{"formula": "cubic TiCuNiGa", "sg": "F-43m, cubic", "xc": "DFT-r2SCAN", "formation energy per atom [eV per atom]": -0.44}
{"formula": "tetragonal Mn2FeGa", "sg": "P4/mmm, tetragonal", "xc": "DFT-PBEsol", "net magnetization [μ_B/atom]": 1.40, "experiment": "Mn2FeGa (tetragonal Heusler (D0_22-type), I4/mmm): saturation moment per atom 0.1775 μB (5 K, magnetometry)"}
{"formula": "BaNiO2", "sg": "P3121", "case": "spins parallel", "xc": "PBEsol+U", "net magnetization [μ_B/atom]": 0.50}
{"formula": "cubic Rb2LiNF6", "sg": "Fm-3m, cubic", "xc": "DFT-PBEsol", "remark": "doubtful", "hole effective mass (harmonic mean over directions) [m_e]": 3.853}
{"formula": "Ba2HfSTe2Se", "sg": "Immm", "case": "-0.8% biaxial strain in the (010) plane", "xc": "CHGNet 0.3.0 (machine-learned potential)", "energy relative to the unstrained structure [meV per atom]": 0.816, "avg. in-plane stress (+ = tension) [GPa]": -0.492}
{"formula": "trigonal Sr6IrO", "sg": "P-31m, trigonal", "case": "-0.8% uniaxial strain along [0001]", "xc": "DFT-r2SCAN", "mean lateral strain ε_lat [%]": 0.130}
{"formula": "CoRuCu10", "sg": "Cm", "case": "Imm2 order", "xc": "DFT-HSE06", "remark": "doubtful: it includes the strain energy of another functional's geometry", "energy relative to the ordered Cm structure [meV per atom]": -12.78}
{"formula": "Mg2Ge5ZnO8", "sg": "P4mm", "xc": "B3LYP", "calculated minimum direct band gap [eV]": 2.439, "median optical excitation energy [eV]": 7.482}
{"formula": "tetragonal Pb4CdSe2Te3", "sg": "I4mm, tetragonal", "xc": "DFT-HSE06", "calculated VBM–CBM gap [eV]": 0.58}
{"formula": "orthorhombic Fe5Sn2Si", "sg": "Cmmm, orthorhombic", "case": "-1.5% uniaxial strain along [010]", "xc": "DFT-r2SCAN", "remark": "not the ground state; doubtful: it relaxed to a cell whose proportions differ from the given one's by over 8%", "atomic volume [A^3/atom]": 14.1}
{"formula": "alpha-Cr", "case": "-0.5% biaxial strain in the (001) plane", "xc": "PBEsol+DMFT", "largest local d moment surviving at long times in the paramagnet [μ_B]": 0.118, "largest unscreened (instantaneous) d-shell local moment [μ_B]": 1.922, "mass enhancement m*/m": 1.238}
{"formula": "orthorhombic In2W3O12", "case": "+3% biaxial strain in the (001) plane", "xc": "DFT-PBEsol", "remark": "without LO-TO splitting", "highest phonon wavenumber at q = 0 (without LO–TO splitting) [cm⁻¹]": 1006}